- PS (P21/c): r2SCAN+rVV10 crystal density 2.18 g/cm3, E_compound − E_competing phases -6 meV per atom, energy of cohesion 3.49 eV/atom; vs measured: PS (α, C2/c): density 2.22 g/cm³
- Sr₃GeO (Pnma): r2SCAN+rVV10 atomic volume 25.4 Å³/atom; vs measured: volume 25.73 Å³/atom (diffraction)
- magnesium orthovanadate (Cmce): HSEsol calculated band gap E_g 5.14 eV; vs measured: optical gap 3.85 eV (fundamental absorption boundary, optical absorption)
- Cu₃SeBr₂ (Imm2): r2SCAN K_0 52 GPa
- Ge4Se (Cmcm): r2SCAN+rVV10 atomic volume 23.7 Å³/atom
- RbV₇O₁₆ (P1): r2SCAN (remark: the magnetic order is undecided) maximum magnetic moment on an individual atom 0.71 Bohr magnetons, spontaneous magnetization 0.00 T, absolute spin polarisation at the Fermi level 0.00 %
- CsAlAs₄ (Pnma): HSE06 magnetic moment per atom 0.00 μ_B/atom
- SrRuO4 (I41/a): HSE06 calculated min. direct gap 2.23 eV
- Ta₂Co₃Ge (P6₃/mmc): r2SCAN atomic volume 12.9 Å³/atom
- AlP (P63mc): r2SCAN+rVV10 atomic volume 20.4 Å³/atom
- Rh₃CuH (P3̄m1), (0001) surface: RPBE E_ad of C using RPBE 1.58 eV
- La₂IrO₆ (P2₁2₁2₁): r2SCAN crystal density 7.06 g/cm3, E_compound − E_competing phases -42 meV per atom, energy of cohesion 6.04 eV/atom
- Mg₂SnS₄ (Fd3̄m): r2SCAN+rVV10 enthalpy of formation -1.16 eV/atom
- Ho₄PtAl (F4̄3m): r2SCAN mean E_vac for a set of vacancies 1.50 eV
- NbVO₅ (Pnma): G0W0 from r2SCAN calculated G₀W₀ quasiparticle band gap 3.53 eV
- NdRuO₃ perovskite: r2SCAN enthalpy of formation -2.36 eV/atom
- Ag₂CuTaTe₄ (P4̄2m), (100) surface: r2SCAN surface energy γ 0.31 J/m²
- vanadium pentoxide (P3̄m1), NSP calculation: r2SCAN enthalpy of formation -2.42 eV/atom; vs measured: V2O5 (Pmmn): formation enthalpy -373 kcal/mol (298 K)
- Sc₄Os₇Ge₆ (Im3̄m), (211) surface: RPBE RPBE molecular adsorption energy of N₂ -0.62 eV
- SnV₂Br₆ (C2/m): r2SCAN+rVV10 average surface energy of the equilibrium crystal shape 0.20 J/m², area fraction of the dominant facet family in the Wulff shape 72 %, flatness of the minimum-surface-energy crystal shape 1.38, elongation of the Wulff polyhedron 2.08, degree of sphericity of the equilibrium crystal habit 0.78, formation energy at a particle size of 5 nm -0.996 eV/atom
- GdSiO₃ (P2₁/c): PBEsol, at the ground state's structure estimated E_C − E_5d(Ce³⁺) 0.88 eV
- K₃Y₅Bi₄Se₂ (R3̄m), face: (0 1 14): r2SCAN+rVV10 average surface energy of the equilibrium crystal shape 0.35 J/m², area fraction of the dominant facet family in the Wulff shape 50 %, flatness of the minimum-surface-energy crystal shape 2.54, elongation of the Wulff polyhedron 1, formation energy at a particle size of 5 nm -1.088 eV/atom
- Zr₈N₉ (P6₃/mmc): r2SCAN shear modulus 112 GPa, elastic modulus 289 GPa
- In5As4P (R3m): r2SCAN atomic volume 27.9 Å³/atom
- Ca₁₅Sn(CN₂)₁₆ (R3̄m): B3LYP calculated band gap in the presence of spin-orbit coupling 4.27 eV, crystal density 2.35 g/cm3
- Sn₃Te (P4/mmm): r2SCAN+rVV10 surface energy of the most stable facet and termination 0.36 J/m², Φ (lowest-energy face, lowest-energy termination) 4.44 eV
- FeNb2O3 (P4/mmm): PBEsol crystal density 6.96 g/cm3, E_compound − E_competing phases 279 meV per atom, density of states at the Fermi level 0.36 per eV per atom
- CsTa₁₂Ge₃C₆Cl₆ (P6̄2m): r2SCAN shear modulus 29 GPa, elastic modulus 77 GPa
- Zr2Ta2C3As (P63/mmc), rich: C: PBEsol surface energy of the most stable facet and termination in the C-rich limit 0.93 J/m², electron work function for the energetically most favorable surface orientation and termination in the carbon-rich limit 5.29 eV
- HgCd₃Ge₂Si₂P₈ (P4̄): r2SCAN atomic volume 21.8 Å³/atom
- Ca₂Al₂Ge₂Te (P6₃/mmc): HSE06 calculated band gap E_g 0.24 eV
- K₄MgCl₆ (R3̄c): HSE06 calculated band gap E_g 6.49 eV